Calculated properties

We ran PBE on a 2D sheet of AlN (εxx = +1.6%, other strain components zero, x ∥ shortest lattice vector) and found that its electron affinity (EA) is 2.49 eV.
When CoNi2Cu2 [R3m] is calculated with r²SCAN, the near-Fermi-level density of states (DOS, window half-width ≈ 0.2 eV) is 0.802 states/eV per atom, the spin polarization near the Fermi level is -60.51 % and the maximum atom-resolved spin moment is 1.911 Bohr magnetons.
When Pb5SSe2Te2 [R3m] (-1.2% biaxial strain in the (0001) plane) is calculated with HSE06, the calculated minimum vertical band gap is 0.792 eV.
When SiGe [Fm-3m] is calculated with rev-vdW-DF2 (remark: doubtful), the near-Fermi-level density of states (DOS, window half-width ≈ 0.4 eV) is 0.514 states/eV per atom.
When Co₃RhAl₄ [Im3̄m, No. 229] (with the lattice vectors of Ru₃RhAl₄) is calculated with r²SCAN, the near-Fermi-level density of states (DOS, window half-width ≈ 0.2 eV) is 0.459 states/eV per atom, the spin polarization near the Fermi level is 28.54 % and the maximum atom-resolved spin moment is 0.698 Bohr magnetons.
When Ba₆Gd₂Al₄O₁₅ [C2, No. 5] is calculated with PBE+U, the ΔEf is -3.42 eV/atom.
We ran PBE on ordered Si₀.₃₇₅Ge₀.₆₂₅ [P3m1, No. 156] and found that its mass per unit volume is 4.129 g/cc, its average nearest-neighbor distance ⟨dNN⟩ is 2.432 Å, its lattice constant a is 3.985 Å, its c-axis lattice parameter is 13.09 Å and its mean distance d_avg of the 4 nearest atoms from the Si site is 2.427 Å.
We ran PBE on Sc₂PbS₄ [Pnma, No. 62] ([001] axis strained uniaxially by +2%) and found that its V/N is 22.0 Å3/atom. Experiment gives unstrained Sc2PbS4 (Pnma) a volume of 21.40 Å³/atom (diffraction).
When In₅Sn [R32, No. 155] is calculated with PBE, the ΔEf is 0.02 eV/atom.
When Co₂₂TlC₆ [Fm3̄m, No. 225] is calculated with PBE, the maximum atom-resolved spin moment is 2.040 Bohr magnetons.
When Co₂PtRuSi₄ [Pm, No. 6] is calculated with PBEsol, the mean distance d_avg of the 10 nearest atoms from the Ru site is 2.597 Å.
When Mn₃FeSi₄ [R3, No. 146] is calculated with PET-OMat-S (machine-learned potential), the ΔEf is -0.49 eV/atom.
When AgCu₂Bi [F4̄3m, No. 216] is calculated with PBE, the near-Fermi-level density of states (DOS, window half-width ≈ 0.2 eV) is 0.359 states/eV per atom and the Fermi-surface average of vF is 7.641 10⁵ m/s.
We ran PBE on a 2D sheet of Mg₃CuCl₈ (biaxially strained in plane by -0.8%) and found that its near-Fermi-level density of states (DOS, window half-width ≈ 0.2 eV) is 0.383 states/eV per atom, its spin polarization near the Fermi level is -98.70 %, its maximum atom-resolved spin moment is 0.527 Bohr magnetons, its E(ε) − E(0) is 0.940 meV/atom and its average in-plane stress σ2D (+ tensile, − compressive) is -0.399 N/m.
We ran r²SCAN on palmierite-type Ba₃Nb₂O₈ (remark: doubtful: it includes the strain energy of another functional's geometry) and found that its ΔEf is -3.21 eV/atom.
When W₄S₃Se₄Te [P3m1, No. 156] is calculated with r²SCAN (remark: doubtful: it includes the strain energy of another functional's geometry), the ΔEf is -0.62 eV/atom.
When VSn₂ [Fddd, No. 70] is calculated with WC, the near-Fermi-level density of states (DOS, window half-width ≈ 0.4 eV) is 0.691 states/eV per atom.
We ran PET-MAD-S 1.6 (machine-learned potential) on wurtzite MgTe ((101̄0) in-plane biaxial strain of -1.5%) and found that its E(ε) − E(0) is 2.493 meV/atom and its average in-plane normal stress (+ tensile, − compressive) is -0.793 GPa.
When alpha-quartz SiO₂ [P3₂21, No. 154] ([112̄0] axis strained uniaxially by +2%) is calculated with PET-MAD-S 1.6 (machine-learned potential), the V/N is 12.8 Å3/atom. Experiment gives unstrained SiO2 (P3221) a volume of 12.56 Å³/atom (298 K, diffraction).
We ran PBE+U on Li₂ReNi₃O₈ [R3̄m, No. 166] and found that its V/N is 10.8 Å3/atom.
We ran PBEsol on TiO₂(B) (-3% strain along [010], no Poisson relaxation) and found that its CBM effective mass is 1.90 mₑ. When unstrained TiO2 (anatase, I41/amd) is measured, the electron mass is 1 m_e (approximate).
We ran MACE-MPA-0 (machine-learned potential) on ordered Ta₀.₂₅Nb₀.₇₅N [P6̄m2, No. 187] (remark: without LO-TO splitting) and found that its top zone-centre optical mode is 624 cm^-1.
When Cr₂Tl [I4/mmm, No. 139] is calculated with SevenNet-0 (machine-learned potential), the ΔEf is 0.58 eV/atom.
We ran PBEsol on ZrTaNb₄N₆ [C2/m, No. 12] ((100) in-plane biaxial strain of +1%) and found that its V/N is 10.8 Å3/atom.